Computed values

| Compound | Space group | System | Method | Remark | net spin moment [μB/atom] | measured |
|---|---|---|---|---|---|---|
| cubic BaFeO3 | Pm-3m | at 1.5 GPa | rSCAN | - | 0.80 | BaFeO3 (cubic perovskite, Pm-3m) at ambient pressure: saturation moment per atom 0.7 μB (powder, in a saturating field, magnetisation) |
| Fe8Co3Ni | C2/m | - | HSE06 hybrid DFT | - | 2.61 | - |
| Ru4 V3 Zr1 | P4/mmm | - | HSEsol | - | 0.37 | - |
| Al3 Cu1 Fe2 | P4/mmm | -0.75% uniaxial strain along [110] | WC | - | 0.03 | - |
| Au1 V1 | P4/nmm | at 4 GPa | DFT (PBEsol) | - | 0.18 | - |
| Lu1 Mn2 Sb2 | P-3m1 | - | AM05+U | - | 0.00 | - |
| WRuCoNi | Pmmm | - | HSE06 hybrid DFT | - | 0.44 | - |
| Co5 Nb1 | Cmmm | - | HSE12s | doubtful: the cell isn't fully relaxed | 1.58 | - |
| Au1 Co2 Fe2 Ti1 | Imm2 | +1% biaxial strain in the (001) plane | rev-vdW-DF2 | doubtful | 1.07 | - |
| Fe1 Pt1 Si2 | P4/mmm | - | mBEEF | - | 0.38 | - |
| Mg1 Mn2 P2 | P-3m1 | - | PBEsol+U+SOC | - | 0.42 | - |
| As2 Co1 La1 Ni1 | I-4m2 | -1% uniaxial strain along [001] | HSE06 hybrid DFT | - | 0.43 | - |
| Al1 Co3 Ti2 | Cmmm | - | DFT (PBEsol) | - | 0.30 | - |
| Ag1 Fr2 I6 Mo1 | Fm-3m | - | optB88-vdW | - | 0.30 | - |
| Ca1 Mn1 O8 Te2 | C2/m | - | r2SCAN0 | - | 0.25 | - |
| NiAg | R-3m | - | AM05 | doubtful | 0.25 | - |